First-principles data

Task: estimate the hybrid DFT (HSE06) result for BeCdSi2As4 (I-4).
Answer: calculated min. direct gap 1.869 eV

Task: estimate the hybrid DFT (HSE06) result for Pb3O4 (Pbam) (3 GPa).
Answer: calculated min. direct gap 2.392 eV and directional harmonic mean hole mass ⟨1/mh*⟩⁻¹ 0.426 m_e

Q: What does TASK give for CsK3S2 (P-4m2) (in the unit cell of CsRb3S2)?
A: The calculated min. direct gap is 4.837 eV.

Task: estimate the HSEsol result for Hf3Se4Te2 (C2/m).
Answer: calculated min. direct gap 0.726 eV

Task: estimate the hybrid DFT (HSE06) result for Sr2V2O7 (C2/m).
Answer: calculated min. direct gap 5.165 eV and directional harmonic mean hole mass ⟨1/mh*⟩⁻¹ 2.841 m_e
In the lab, Sr2V2O7 (P-1) shows a band gap of 2.97 eV (powder, UV-visible absorption edge).

Q: What does DFT (r2SCAN) give for CsSnF3 (R3c)?
A: The calculated min. direct gap is 4.170 eV.

Q: What does DD-RSH-CAM give for Li2PtH6 (Fm-3m) (uniaxial ε_[110] = +2%, ε⊥ = 0)?
A: The calculated min. direct gap is 6.338 eV.

Task: estimate the DD-RSH-CAM result for C3H5NSe2 (P-1) (in the unit cell of C3H5NS2).
Answer: calculated min. direct gap 4.067 eV

Q: What does DD-PBE0 give for C34H22S4 (C2/m) (1.5 GPa) (remark: doubtful: the k-mesh, or the interpolation on it, may be too coarse)?
A: The calculated min. direct gap is 1.473 eV.

Task: estimate the hybrid DFT (HSE06) result for wurtzite InP ((10-10) in-plane biaxial strain of -1.6%).
Answer: calculated min. direct gap 1.558 eV, energy difference ΔE with respect to the unstrained lattice 5.658 meV atom⁻¹ and average in-plane stress (σxx + σyy)/2 (tensile > 0) -2.194 GPa
In the lab, InP (P63mc) shows a band gap of 1.42 eV (nanostructure, 300 K, photoluminescence).

Task: estimate the hybrid DFT (HSE06) result for Y2ScBN4 (Pmmm).
Answer: calculated min. direct gap 0.671 eV

Task: estimate the DFT-LDA result for Si (C2/m).
Answer: calculated min. direct gap 0.438 eV
In experiments on Si (diamond, Fd-3m), the smallest direct gap is 3.4 eV (approximate).

Q: What does LC-ωPBE give for Be3HgS4 (P-43m)?
A: The calculated min. direct gap is 8.502 eV.

Task: estimate the rVV10 result for C3H6N6O5 (P21/c) (at 3 GPa).
Answer: calculated min. direct gap 1.691 eV

Task: estimate the hybrid DFT (HSE06) result for Ga2Te3 (Imm2).
Answer: calculated min. direct gap 1.161 eV

Task: estimate the PBE0 result for α-SrSiO3 (C2/c) (-1% biaxial strain in the (010) plane).
Answer: calculated min. direct gap 7.245 eV

Task: estimate the evGW@r2SCAN result for SbP3Se6 (P21/m).
Answer: calculated min. direct gap 0.821 eV

Task: estimate the DFT (r2SCAN) result for Ta2O5 (C2/m) ((010) in-plane biaxial strain of -1.5%).
Answer: calculated min. direct gap 3.728 eV
When unstrained Ta2O5 (Amm2) is measured, the band gap is 4.0 eV (powder, diffuse reflectance).

Task: estimate the B3LYP result for C14H12Cl6Si2 (P-1).
Answer: calculated min. direct gap 5.616 eV

Task: estimate the ωB97X result for KYbBr3 (Pm-3m) ((111) in-plane biaxial strain of -0.75%) (remark: 4f levels left out).
Answer: calculated min. direct gap 9.630 eV, energy difference ΔE with respect to the unstrained lattice 0.424 meV atom⁻¹ and average in-plane stress (σxx + σyy)/2 (tensile > 0) -0.244 GPa

Task: estimate the DD-RSH-CAM+SOC result for SbPbF7 (P-1) (at 1 GPa).
Answer: calculated min. direct gap 7.817 eV

Q: What does rMS-RPBEl give for CaGeH6 (R-3)?
A: The calculated min. direct gap is 2.510 eV.

Task: estimate the GLLB-SC result for YGaCl6 (R-3).
Answer: calculated min. direct gap 5.430 eV

Q: What does mBJ give for BaSr3O8 (Fmmm)?
A: The calculated min. direct gap is 4.505 eV.